DFT results

Compound	Symmetry	Functional	Remark	Result	measured
GaAcS3	C2/m	DFT-HSE06	-	calculated direct gap Eg^dir 2.82 eV; calculated E_gap with SO coupling 2.73 eV; calculated spin-orbit-corrected direct band-gap energy 2.73 eV	-
CoAsP	P21/c	DFT-r2SCAN	-	average Bader charge of Co 0.16 e; average Bader charge of As 0.02 e; average Bader charge of P -0.18 e	-
Zr2CuSb	P21/m	DFT-r2SCAN	-	reflectance at 450 nm 43 %; reflectance at 550 nm 45 %; reflectance at 633 nm 45 %; reflectance at 650 nm 45 %	-
HoCe3Na4S8	R-3m	DFT-r2SCAN	-	energy separation to the next valence band of the same spin 0.00 eV; depth of the opposite-spin valence-band top below the VBM 2.05 eV	-
Hf4RhAl	I422	DFT-r2SCAN	-	calculated E_gap with SO coupling 0.00 eV	-
Y6SeS5	C2/m	DFT-r2SCAN	metallic, and in good metals electrons carry most of the heat	ratio of bulk modulus to shear modulus 2.03; longitudinal speed of sound 5.60 km s⁻¹; transverse acoustic velocity 3.05 km s⁻¹; Debye-averaged speed of sound 3.41 km s⁻¹; T_Debye 364 K; κph,min 0.84 W/(m·K)	-
Cr2GaO6	P42/mnm	r²SCAN+U	-	reflectance at 450 nm 15 %; reflectance at 550 nm 8 %; reflectance at 633 nm 17 %; reflectance at 650 nm 21 %	-
C2H12FeN10O6	P-1	r²SCAN+rVV10	-	second-order elastic constant C11 60.1 GPa; second-order elastic constant C12 25.9 GPa; second-order elastic constant C13 31.0 GPa; second-order elastic constant C22 26.9 GPa; second-order elastic constant C23 22.8 GPa; second-order elastic constant C33 104 GPa	-
TiHfO4	I41/a	DFT-r2SCAN	-	rate of change of the band gap with pressure 5.7 meV/GPa; calculated dE_g/d ln V -1.22 eV; calculated slope of the minimum direct gap vs. ln(V/V0) -1.84 eV; hydrostatic bulk modulus 215 GPa	TiHfO4 (columbite-type (alpha-PbO2), disordered cations, Pbcn): bulk modulus = 147 GPa (ceramic, 300 K, high-pressure x-ray diffraction)
Ca3CuIn3Sn2	P-62m	DFT-r2SCAN	-	reflectance at 450 nm 53 %; reflectance at 550 nm 58 %; reflectance at 633 nm 65 %; reflectance at 650 nm 65 %	-
SnTiSc2C	P4/mmm	DFT-r2SCAN	-	shortest Ti–C bond length 2.13 Å; shortest Sc–C bond length 2.26 Å; shortest Sc–Sn bond length 3.11 Å	-
SrCaTe2	R-3m	r²SCAN+rVV10	-	mh* (ab plane) 0.64 m_0; effective hole mass along the crystallographic c axis 0.61 m_0	-
cubic PbBaO3	-	DFT-r2SCAN	-	C_abs/V of a small sphere in water (400–700 nm) 6.4 μm²/μm³; C_abs/V of a small sphere in water (700–1350 nm) 4.7 μm²/μm³	-
FeSr3N3	P63/m	DFT-r2SCAN	-	N_4d(EF) of Sr in states/(eV·Sr atom) 0.021; N_3d(EF) of Fe in states/(eV·Fe atom) 0.055; N_2p(EF) of N in states/(eV·N atom) 0.023	-
Mo2Y2Si2C	C2/m	DFT-r2SCAN	-	barycentre of the filled part of the C 2p band referenced to the Fermi energy -3.43 eV	-
Zn3Mg	Pmmn	DFT-r2SCAN	-	electron occupation of the 3d subshell per zinc atom 10; barycentre of the filled part of the Zn 3d band referenced to the Fermi energy -7.86 eV	-